{"compound": "OsIn3", "space_group": "P42/mnm", "method": "HISS", "volume per atom [Å³ per atom]": 22.3}
{"compound": "intermetallic TaWMoRh", "space_group": "P4mm, #99", "method": "PET-OMat-S (machine-learned potential)", "volume per atom [Å³ per atom]": 16.1}
{"compound": "intermetallic Zr2Cu3Ga", "space_group": "R-3m, #166", "method": "PBEsol", "net magnetic moment μ [μB/atom]": 0.26}
{"compound": "intermetallic ZrTi2ZnIn2", "space_group": "I4/mmm, #139", "method": "PBEsol", "volume per atom [Å³ per atom]": 18.2}
{"compound": "MgBe2S3 (magnesium beryllium sulfide)", "space_group": "Cc, #9", "method": "PET-OMat-S (machine-learned potential)", "formation energy [eV per atom]": -1.14}
{"compound": "Cs2LiMoF6", "space_group": "Fm-3m", "method": "LDA", "maximum site-projected spin moment [Bohr magnetons]": 2.379}
{"compound": "dimolybdenum nitride (Mo2N)", "space_group": "P-31m, #162", "system": "on the lattice of V2N", "method": "rSCAN", "density of electronic states g(E) within roughly 0.2 eV on either side of the Fermi level [states/eV per atom]": 0.547}
{"compound": "LiLaSe2 (lithium lanthanum selenide)", "space_group": "P-3m1, #164", "method": "PBEsol", "formation energy [eV per atom]": -1.64}
{"compound": "intermetallic SrCaRh2Sn2", "space_group": "Imma, #74", "method": "PBEsol", "volume per atom [Å³ per atom]": 23.9}
{"compound": "intermetallic TiTaW2", "space_group": "F-43m, #216", "method": "vdW-DF3-opt2", "density of electronic states g(E) within roughly 0.2 eV on either side of the Fermi level [states/eV per atom]": 1.117, "Fermi velocity averaged over the Fermi surface [10⁵ m/s]": 5.276}
{"compound": "BeCdSe2 (beryllium cadmium selenide)", "space_group": "P-4m2, #115", "method": "HSE06", "theoretical VBM–CBM gap [eV]": 2.50}
{"compound": "MgHg3S4 (magnesium mercury sulfide)", "space_group": "P-43m, #215", "method": "LDA", "volume per atom [Å³ per atom]": 23.9}
{"compound": "SrZn2P2 (strontium zinc phosphide)", "space_group": "P-3m1, #164", "system": "at 6 GPa", "method": "vdW-DF-C09", "theoretical minimum vertical band gap [eV]": 1.137, "expt.": "SrZn2P2 (P-3m1) at ambient pressure: smallest direct gap 1.89 eV (powder, diffuse reflectance)"}
{"compound": "VMo3", "space_group": "Fm-3m", "method": "MS-PBEl", "volume per atom [Å³ per atom]": 15.0}
{"compound": "AsHg2I2", "space_group": "P-1, #2", "system": "at 2 GPa", "method": "LDA", "theoretical minimum vertical band gap [eV]": 1.405}
{"compound": "Hf2TiN3 (hafnium titanium nitride)", "space_group": "Immm, #71", "method": "r2SCAN+rVV10", "theoretical VBM–CBM gap [eV]": 0.00}
{"compound": "Cu2VS4 (copper vanadium sulfide)", "space_group": "P-42m, #111", "system": "+0.8% biaxial strain in the (001) plane", "method": "rVV10", "volume per atom [Å³ per atom]": 21.2}
{"compound": "Cd4MgSSe4", "space_group": "Imm2, #44", "method": "PBEsol", "theoretical VBM–CBM gap [eV]": 0.84}
{"compound": "intermetallic ScPt2Zn3", "space_group": "P6/mmm, #191", "system": "+0.5% biaxial strain in the (0001) plane", "method": "N12", "volume per atom [Å³ per atom]": 16.1}
{"compound": "AlKO4Si", "space_group": "I-4, #82", "method": "r²SCAN", "theoretical minimum vertical band gap [eV]": 5.333}
{"compound": "ScZr4", "space_group": "I4/m", "method": "PET-OMAD-S (machine-learned potential)", "shear modulus (VRH average) [GPa]": 21.47, "polycrystalline Young's modulus (Hill) [GPa]": 58.71, "second-order elastic constant C11 [GPa]": 99.13, "second-order elastic constant C12 [GPa]": 54.12, "second-order elastic constant C13 [GPa]": 68.62, "second-order elastic constant C33 [GPa]": 81.91}
{"compound": "LaNi2SbC", "space_group": "Cmcm", "method": "r²SCAN", "formation energy [eV per atom]": -0.40}
{"compound": "Mg2CdO3 (magnesium cadmium oxide)", "space_group": "I4/mmm, #139", "method": "HSE06", "remark": "doubtful: it includes the strain energy of another functional's geometry", "formation energy [eV per atom]": -2.13}
{"compound": "Ti6O (titanium oxide)", "space_group": "P-31m, #162", "system": "+1.2% uniaxial strain along [0001]", "method": "HSE06", "remark": "without LO-TO splitting", "top zone-centre optical mode [cm⁻¹]": 503}
{"compound": "intermetallic Ca2CuPt3", "space_group": "R-3m, #166", "method": "PET-OMat-S (machine-learned potential)", "shear modulus (VRH average) [GPa]": 49.62, "polycrystalline Young's modulus (Hill) [GPa]": 129.8, "largest normal-mode wavenumber at the simulation cell's Brillouin-zone center [cm⁻¹]": 231.6, "Voigt-Reuss-Hill Poisson ratio ν_VRH": 0.308, "polycrystalline P-wave velocity [km/s]": 4.047, "polycrystalline transverse sound velocity [km/s]": 2.131}
{"compound": "β-lithium aluminate", "method": "MACE-MPA-0 (machine-learned potential)", "lowest zone-centre optic mode frequency (negative when imaginary) [cm⁻¹]": 188.9}
{"compound": "Se3SiSn", "space_group": "R-3, #148", "method": "LDA", "shear modulus (VRH average) [GPa]": 19.66, "polycrystalline Young's modulus (Hill) [GPa]": 51.23, "second-order elastic constant C11 [GPa]": 98.91, "second-order elastic constant C12 [GPa]": 53.11, "second-order elastic constant C13 [GPa]": 31.04, "second-order elastic constant C33 [GPa]": 35.73}
{"compound": "Ta2Nb3W", "space_group": "Cm", "method": "r²SCAN", "volume per atom [Å³ per atom]": 17.6}
{"compound": "MgSc2ZrO (magnesium scandium zirconium oxide)", "space_group": "P4/mmm, #123", "method": "r²SCAN", "c-axis resistivity scaling figure of merit (ρ_0λ) [10⁻¹⁶ Ω m²]": 11.28}
{"compound": "intermetallic AgAl4", "space_group": "R-3m, #166", "system": "+2% uniaxial strain along [11-20]", "method": "PET-OMAD-S (machine-learned potential)", "volume per atom [Å³ per atom]": 16.3}
{"compound": "AsGaInP", "space_group": "P3m1, #156", "system": "+1.6% biaxial strain in the (10-10) plane", "method": "GFN1-xTB (tight binding)", "lowest zone-centre optic mode frequency (negative when imaginary) [cm⁻¹]": 28.14}
{"compound": "BaIrRhO6 (barium iridium rhodium oxide)", "space_group": "P312, #149", "system": "+0.5% uniaxial strain along [0001]", "method": "PBEsol", "lowest zone-centre optic mode frequency (negative when imaginary) [cm⁻¹]": 83.45}